Calculations on Al substituting for Pb in Mg2Pb in Fm-3m (25% Al) with DFT (PBE) yield an electronic DOS in a window of about ±0.4 eV centered on the Fermi energy of 0.277 states/eV per atom. With DFT (PBEsol), we obtain for the (100) surface of CuVOTe in P4/nmm (7.2 Å film) a surface energy γ of 0.2 J m⁻². With DFT (PBE), we obtain for the (100) face of barite-type barium selenate (4.6 Å thick) an EA of 3.0 eV. Calculations on SSeW in R3m with PBE0@PBE yield a calculated energy band gap of 1.9 eV. In the lab, SSeW (R3m) shows an optical gap of 1.84 eV (film, 1 layer, photoluminescence band centre). Calculations on a Te dopant on a Br site (Te_Br) in ordered CsI0.5Br0.5 in P4/mmm (sublattice concentration 1/8) with DFT (PBEsol) yield a net spin magnetization integrated over the cell of 0.998 μ_B. Calculations on ordered RbMg0.5Zn0.5H3 in Fm-3m with DFT (PBEsol) yield a mass per unit volume of 3.512 g/cm^3, a mean nearest-neighbour distance of 2.105 angstrom, a lattice constant a of 7.960 angstrom, a mean separation ⟨d⟩ between magnesium and its 6 closest neighbors of 2.074 angstrom and a mean separation ⟨d⟩ between zinc and its 6 closest neighbors of 1.906 angstrom. With DFT (PBEsol), we obtain for a two-dimensional crystal of ClI5Y6 an E_f of -1.2 eV per atom. With DFT-LDA, we obtain for a Sb dopant on a Se site (Sb_Se) in ordered MgTe0.25Se0.75 in P-43m (sublattice concentration 1/12) a net spin magnetization integrated over the cell of 1 μ_B and a maximum site-projected spin moment of 0.222 μ_B.